First-principles data

At the HLE16 level, a (110)-oriented surface of Al2MnV [No. 216] (8.3 Å slab) shows a highest spin moment of any atom of 4.168 μB.
According to mBEEF, a neutral Pt-on-Mg antisite in MgPt3 [Pm-3m] (32-atom cell) has a density of states N(E) averaged over approximately E_F ± 0.4 eV of 0.781 states/eV per atom.
According to PBE0, Au substituting for Mg in SrMg2H6 [P4/mmm] (1 in 8) (remark: doubtful: the run may have ended in a false, metastable or unconverged electronic or spin state) has a calculated largest E_g near the Fermi energy of 0.685 eV, a calculated HOMO-LUMO gap of 0.000 eV, a total spin magnetic moment of the cell of 0.500 μB and a highest spin moment of any atom of 0.142 μB.
According to DFT-LDA, neutral In on the Se site (site 5 of 6) in ordered In0.625Ga0.375Te0.25Se0.75 [No. 156] (48-atom simulation cell, with respect to the elemental phases) (remark: doubtful: it includes the strain energy of another functional's geometry) has a formation energy E_f of 2.2 eV.
At the HSE06 hybrid DFT level, a (100)-oriented surface of Co2Rh [No. 129] (3.9 Å slab) (remark: doubtful) shows an electron work function of 4.3 eV.
At the rMS-RPBEl level, Al3CuCoRh [No. 5] shows a density of states N(E) averaged over approximately E_F ± 0.4 eV of 0.444 states/eV per atom.
At the r2SCAN meta-GGA level, AlB2-type yttrium diboride shows a unit-cell edge length a of 3.300 angstrom and a lattice constant c of 3.864 angstrom. In the lab, it shows a = 3.298 Å (AlB2 type).
At the r2SCAN meta-GGA level, a neutral O interstitial in Zr5In3 [P63/mcm] (32-atom cell) shows a density of states N(E) averaged over approximately E_F ± 0.4 eV of 0.892 states/eV per atom.
According to vdW-DF2, Te substituting for S (site 6 of 7) in TiMo3S7Se [Pm] (1 in 28) has a density of states N(E) averaged over approximately E_F ± 0.4 eV of 0.339 states/eV per atom.
According to BEEF-vdW, the (110) surface of Ca2RuRhO6 [C2/m] (11.9 Å film) (remark: doubtful) has a calculated electronic band gap of 0.0 eV.
At the r2SCAN meta-GGA level, a slab model of the (10-10) surface of Mn3Zr3Ge2Si (approximately 11 Å thick, indexed in the ordered unit cell, with Pb on the outermost Ge sites) shows an electron work function of 3.9 eV.
According to r2SCAN meta-GGA, the (110) surface of FeIr8 [I4/mmm] (11.4 Å film) has a density of states N(E) averaged over approximately E_F ± 0.2 eV of 1.094 states/eV per atom, a spin polarization near E_F of 4.30 % and a highest spin moment of any atom of 3.110 μB.
At the HSE06 hybrid DFT level, a (10-10) film of La3Pt2NiSn3 (about 13 Å thick (on the ordered crystal's own axes), with Lu for the outermost La) shows a density of states N(E) averaged over approximately E_F ± 0.2 eV of 0.402 states/eV per atom.
According to HISS, neutral Li on the Cd site in hexagonal lithium cadmium borate (simulation box of 36 atoms) has a calculated largest E_g near the Fermi energy of 4.339 eV, a calculated HOMO-LUMO gap of 0.070 eV, a total spin magnetic moment of the cell of 1 μB and a highest spin moment of any atom of 0.155 μB.
At the HSE06 hybrid DFT level, strontium zinc oxide [No. 152] shows a calculated electronic band gap of 3.9 eV. Experimentally, SrZnO2 (Pnma) has a band gap of 3.95 eV (nanostructure, optical absorption edge).
According to r2SCAN+D4, a neutral C vacancy (site 1 of 3) in a sheet of CuB2C8N8 (19-atom cell) has a total spin magnetic moment of the cell of 3 μB and a highest spin moment of any atom of 1.183 μB.
At the DFT (PBEsol) level, a (010)-oriented surface of BiMoTi4 [No. 12] (3.4 Å slab) shows a surface formation energy of 2.0 J m-2.
At the MS-PBEl level, a (110)-oriented surface of AgAuMn [No. 107] (11.8 Å slab) shows a net magnetic moment μ of 1.5 μB/atom.
At the HISS level, the (010) surface of MgCdZn2Se4 [Cm] (10.3 Å film) shows a calculated lowest direct bandgap of 3.154 eV.
According to SevenNet-l3i5 (machine-learned potential), Zn2AgAu2Sr [No. 164] has a C44 of 8.19 GPa, a Poisson's ratio (Voigt–Reuss–Hill average) of 0.415, an isotropic aggregate V_P of 2.775 km/s, an aggregate shear-wave velocity V_S of 1.058 km/s and a θ_D from the mean sound velocity of 128.8 K.
According to HSE06 hybrid DFT, a neutral O interstitial in La3SnSb2 [Immm] (30-atom cell, from the pure elements) (remark: doubtful: it includes the strain energy of another functional's geometry) has a formation energy E_f of -3.0 eV.
According to r2SCAN+rVV10, a neutral Al-site vacancy in Al2CuRh3 [No. 123] (24-atom simulation cell, with respect to the elemental phases) has a formation energy E_f of 4.4 eV.
According to r2SCAN meta-GGA, substitutional As on the N site (site 2 of 2) in Sc3MgN [No. 1] (1 out of 6) has an energy of substitution of 2.7 eV.
According to r2SCAN meta-GGA, a two-dimensional (2D) nanosheet of SnVHf2S8 [No. 10] (1-layer) has an ionization potential of 6.6 eV.
According to PET-OMat-S (machine-learned potential), substitutional Mn on the Ta site (next to 8 Nb) in Nb5Ta4 [No. 164] (1 out of 16) has an energy of substitution of 0.1 eV.
According to DFT (PBEsol), a (001)-oriented surface of Ni3Co2 [No. 139] (17.5 Å slab) has a density of states N(E) averaged over approximately E_F ± 0.2 eV of 1.120 states/eV per atom, a spin polarization near E_F of -71.88 % and a highest spin moment of any atom of 1.705 μB.
According to r2SCAN meta-GGA, a neutral S-site vacancy (site 1 of 3) in GaInS3 [No. 169] (30-atom simulation cell, with respect to the elemental phases) has a formation energy E_f of 2.5 eV.
According to r2SCAN+rVV10, a (110)-oriented surface of lead hafnate [No. 12] (3.7 Å slab) has an E_vac − E_CBM of 1.9 eV.
According to v2-sregTM, substitutional Be on the Al site in Al12W [No. 204] (2.08% Be substitution) (remark: doubtful) has a density of states N(E) averaged over approximately E_F ± 0.4 eV of 0.345 states/eV per atom.
According to r2SCAN meta-GGA, a (101)-oriented surface of NiNb4P [No. 124] (7.7 Å slab) has an electron work function of 4.1 eV.
According to HSE06 hybrid DFT, a (010)-oriented surface of V2NiS4 [No. 12] (4.8 Å slab) has a calculated electronic band gap of 0.0 eV.
At the DD-RSH-CAM level, a neutral O-site vacancy (next to 1 Hf and 2 Sn) in SnHfO4 [No. 47] (simulation box of 24 atoms) shows a calculated largest E_g near the Fermi energy of 2.527 eV and a calculated HOMO-LUMO gap of 2.527 eV.